Formula & Space group & Method & Volume [Å³ per atom] & expt. \\
\hline
PbCu6O2(SeO3)2Cl5 & C2/m & r2SCAN+U+rVV10 & 16.9 & volume = 17.23 Å³/atom (293 K, diffraction) \\
Sc₂PdSi & #38 & DFT-r2SCAN & 18.6 & - \\
Zr3VSe6 & R-3 & DFT-r2SCAN & 22.9 & - \\
HP-LaPtSn & - & DFT-r2SCAN & 23.9 & LaPtSn (Pnma): volume = 23.63 Å³/atom (diffraction) \\
NaIn(IO₃)₄ & #14 & r2SCAN+rVV10 & 14.8 & - \\
Sc2NiAu3 & P4mm & DFT-r2SCAN & 17.3 & - \\
Ga₄HCl₆ & #31 & r2SCAN+rVV10 & 23.6 & volume = 24.18 Å³/atom (150 K, diffraction) \\
SnVF5 & Immm & r2SCAN+U & 16.2 & - \\
Sb3PoBr7 & Cm & r2SCAN+rVV10 & 34.2 & - \\
MnH₂Br₄ & #2 & r2SCAN+U+rVV10 & 23.4 & - \\
MgPd₆Cu₅ & #71 & DFT-r2SCAN & 13.5 & - \\
MgTi₂Ir₂CuGa₂ & #115 & DFT-r2SCAN & 14.5 & - \\
ScZr₂Ni & #63 & DFT-r2SCAN & 19.9 & - \\
Th₂Mn₁₂P₇ & #174 & DFT-r2SCAN & 14.6 & - \\
CsRbSb₂Se₄ & #5 & r2SCAN+rVV10 & 37.7 & - \\
Yb₂Te₄O₁₁ & #15 & DFT-r2SCAN & 14.2 & - \\